Computed values

| formula | symmetry | case | method | remark | result | expt. |
|---|---|---|---|---|---|---|
| TiSiC₂ | P3m1 | -1.5% biaxial strain in the (11-20) plane, other dimensions held | MACE-MPA-0+D3(BJ) (machine-learned potential) | - | ΔE vs. the undeformed cell 7.038 meV atom⁻¹; average in-plane normal stress (+ tensile, − compressive) -6.766 GPa | - |
| CaSrTi2O6 | P4mm | +3% biaxial strain in the (001) plane | GGA-PBE | - | V/N 12.5 Å³/atom | - |
| RbO₄I | F4̄3m | at 1.5 GPa | GGA-PBE | - | lattice constant a 8.232 Å; crystallographic density D_x 3.291 g cm⁻³; minimum first-shell distance around Rb 3.405 Å; longest Rb bond length in the first coordination shell 3.405 Å; volume change -10.69 % | RbO4I (tetragonal H0_4, I41/a) at ambient pressure: density = 3.918 g/cm³ |
| antimony sulfobromide | Pnma | +2% biaxial strain in the (010) plane | HSE06@PBE | - | calculated VBM–CBM gap 2.39 eV | unstrained SbSBr (Pnma): optical gap = 2.22 eV (optical absorption) |
| Ni₂Cu₅ | C2/m | - | GGA-PBE | - | electronic density of states near the Fermi level (within about 0.2 eV) 0.589 states/eV per atom | - |
| Ni4Cd3Ge3 | P2/m | - | GGA-PBEsol | - | lattice constant a 5.097 Å; b-axis length 4.039 Å; lattice parameter c 7.450 Å; crystallographic density D_x 8.553 g cm⁻³; average nearest-neighbor distance ⟨d_NN⟩ 2.436 Å; conventional-cell β 90.10 ° | - |
| MoSTe | R3m | +2.4% biaxial strain in the (0001) plane | PBE+D3(BJ) | - | lattice constant a 3.407 Å; lattice parameter c 18.84 Å; crystallographic density D_x 6.721 g cm⁻³; average nearest-neighbor distance ⟨d_NN⟩ 2.534 Å; minimum first-shell distance around S 2.439 Å; longest S bond length in the first coordination shell 2.439 Å | - |
| Sb4SSeTe4 | C2/m | at 4 GPa | PBE+D3(BJ) | - | V/N 26.9 Å³/atom | - |
| Cs₂YAgF₆ | Fm3̄m | +4.5% biaxial strain in the (110) plane | r²SCAN | - | static dielectric constant 13.6 | - |
| Cr₂Pt₂SnSb | R3m | - | PET-OMat-S (machine-learned potential) | not the ground state; without LO-TO splitting | maximum zone-center phonon frequency (no LO-TO splitting) 178 1/cm | - |
| Hf2Ti3N5 | Immm | - | PET-OMAD-S (machine-learned potential) | - | V/N 10.2 Å³/atom | - |
| ordered Mg₀.₄Cd₀.₆S₀.₂Te₀.₈ | Cm | -0.8% uniaxial strain along [010] | LDA | - | orientationally averaged effective hole mass (harmonic average) 0.520 m0 | - |
| ScVSiGe | Pmc21 | -2.4% biaxial strain in the (100) plane, other dimensions held | PET-MAD-S 1.6 (machine-learned potential) | - | ΔE vs. the undeformed cell 17.09 meV atom⁻¹; average in-plane normal stress (+ tensile, − compressive) -7.569 GPa | - |
| CoCu | C2/m | - | GGA-PBE | - | ΔE_f 0.14 eV per atom | - |
| L10 PtZn | - | +1% biaxial strain in the (001) plane | GGA-PBE | - | lattice constant a 2.907 Å; lattice parameter c 3.463 Å; crystallographic density D_x 14.78 g cm⁻³; average nearest-neighbor distance ⟨d_NN⟩ 2.688 Å; minimum first-shell distance around Pt 2.688 Å; longest Pt bond length in the first coordination shell 2.907 Å | unstrained PtZn (P4/mmm): a = 2.864, c = 3.51 Å (diffraction) |
| Sc₃C₂I | P3̄m1 | - | PW91 | - | average electron effective mass 0.44 m0 | - |
| tin(II) sulfide | P6₃mc | - | r2SCAN+rVV10 | doubtful: it relaxed to a cell whose proportions differ from the given one's by over 8% | V/N 27.1 Å³/atom | SnS (Pnma): volume = 24.54 Å³/atom (diffraction) |
| cubic manganese hexafluorozirconate | - | - | RPBE | - | net magnetic moment μ 0.62 μ_B/atom | - |
| ZrNbCSi | R3m | - | PET-OMAD-S (machine-learned potential) | without LO-TO splitting | maximum zone-center phonon frequency (no LO-TO splitting) 621 1/cm | - |
| GeVCO₅ | P3₁ | - | PBE+U | - | maximum local spin moment 2.720 μB | - |
| Ta₄MnS₈ | P6₃/mmc | +1.2% biaxial strain in the (0001) plane | GGA-PBE | - | strain along the (0001) plane normal -0.492 % | - |
| AuIn2Sb2 | P-1 | - | GGA-PBEsol | - | longest In bond length in the first coordination shell 3.718 Å | - |
| SiO2 | Cmce | +1.5% uniaxial strain along [010] | GGA-PBEsol | - | V/N 17.6 Å³/atom | unstrained SiO2 (P3121): volume = 12.56 Å³/atom (diffraction) |
| In₃As₂Sb | Cm | Cm order with 50% unlike pairs | GGA-PBEsol | - | V/N 30.3 Å³/atom | - |
| L10 AuAg | P4/mmm | +3% uniaxial strain along [100], other dimensions held | PBE+D3(BJ) | - | electronic density of states near the Fermi level (within about 0.2 eV) 0.266 states/eV per atom; mean carrier speed at the Fermi energy 12.71 10⁵ m/s; ΔE vs. the undeformed cell 7.918 meV atom⁻¹; tension-positive uniaxial stress 4.787 GPa | - |
| YSc₂N₃ | Immm | +1% uniaxial strain along [100], other dimensions held | HSEsol | - | calculated E_g (direct) 1.466 eV | - |
| H₄ScNF₄ | I4/mcm | at 4 GPa | PBE+D3(BJ) | doubtful | orientationally averaged effective hole mass (harmonic average) 1.490 m0 | - |
| ordered Hf₀.₂₅Zr₀.₅Ti₀.₂₅O₂ | I4̄ | +3% uniaxial strain along [001], other dimensions held | PET-OMat-S (machine-learned potential) | - | ΔE vs. the undeformed cell 7.703 meV atom⁻¹; tension-positive uniaxial stress 6.827 GPa | - |
| Ba₂Bi₂Se₅ | P3̄m1 | - | LDA (VWN) | - | orientationally averaged effective hole mass (harmonic average) 0.508 m0 | - |
| ordered Mg₀.₅Zn₀.₅O | R3m | - | SevenNet-l3i5 (machine-learned potential) | - | ΔE_f -2.02 eV per atom | - |
| WC-type molybdenum mononitride | - | - | LAK | - | electronic density of states near the Fermi level (within about 0.2 eV) 0.566 states/eV per atom; mean carrier speed at the Fermi energy 6.141 10⁵ m/s | - |
| ordered Sc₀.₆In₀.₂Al₀.₂N | Cm | +3.6% biaxial strain in the (100) plane, other dimensions held | r²SCAN | - | average electron effective mass 0.50 m0 | - |